Computed values

With PBEsol, we obtain for SnSi4C5 (#160) (-0.75% (10-10) biaxial strain) a me* of 0.36 m_e.
With PET-MAD-S 1.6 (machine-learned potential), we obtain for a sheet of TaWS4 (+3% biaxial strain in its plane) a lowest q = 0 optical phonon frequency ν_opt (minus sign if imaginary) of 105.4 cm^-1.
With revPBE, we obtain for FeCoPtNi (#47) (+1.8% shear deformation between [001] and [010]) a mean density of states in a window of roughly ±0.2 eV centred on EF of 0.747 states/eV per atom, a spin polarization near the Fermi level of -56.96 %, a largest single-site spin moment (m_max) of 3.015 μB, a strain energy per atom of 1.544 meV atom⁻¹ and a shear stress of 2.058 GPa.
Calculations on alpha-GeTe (R3m) with PBE yield a lowest q = 0 optical phonon frequency ν_opt (minus sign if imaginary) of 91.99 cm^-1.
With r2SCAN, we obtain for delafossite AgTaN2 (+1% (0001) biaxial strain) a harmonic mean of the directional hole effective masses of 0.344 m_e, a strain energy per atom of 3.232 meV atom⁻¹ and a mean biaxial stress (tension positive) of 4.043 GPa.
Calculations on Ga2AlN3 (#156) with r2SCAN+D3(BJ) yield a harmonic mean of the directional hole effective masses of 0.491 m_e.
Calculations on NbWAl10 (#148) (-1% uniaxial strain parallel to [0001]) with PBEsol yield a V/N of 15.5 Å³/atom.
Calculations on HfTiZr2O8 (I-42m) with GW (G0W0 from PBE) yield a theoretical band gap of 5.35 eV.
With PET-OMat-S (machine-learned potential), we obtain for HfZr3Si4 (#6) a formation energy from the elements of -0.91 eV/atom.
Calculations on Ti3Nb2VN6 (Amm2) with r2SCAN yield a mean density of states in a window of roughly ±0.4 eV centred on EF of 0.445 states/eV per atom.
Calculations on Ni3Cu3Sn2 (#166) (under an applied pressure of 10 GPa) with PBEsol yield a mean density of states in a window of roughly ±0.2 eV centred on EF of 0.389 states/eV per atom.
Calculations on rhombohedral LaGaO3 (R-3c) with PBEsol yield a V/N of 11.7 Å³/atom. Experiment gives it a volume of 11.91 Å³/atom (diffraction).
Calculations on CaV2As2 (P-3m1) (+1.5% biaxial strain in the (0001) plane) with PBE yield a V/N of 20.1 Å³/atom.
With r2SCAN, we obtain for In2SeS (#31) (ε_biax = +1.6% in the (001) plane, all other strains zero) a harmonic mean of the directional hole effective masses of 0.653 m_e, a strain energy per atom of 2.179 meV atom⁻¹ and a mean biaxial stress (tension positive) of 0.854 GPa.
Calculations on cuprite dicopper oxide (+0.8% (001) biaxial strain) with RPBE yield a V/N of 14.0 Å³/atom. When unstrained Cu2O (Pn-3m) is measured, the volume is 12.97 Å³/atom (diffraction).
Calculations on NbWSe4 (#187) (+2.4% (0001) biaxial strain) with rev-vdW-DF2 yield a mean density of states in a window of roughly ±0.2 eV centred on EF of 0.495 states/eV per atom, a strain energy per atom of 14.96 meV atom⁻¹ and a mean biaxial stress (tension positive) of 4.429 GPa.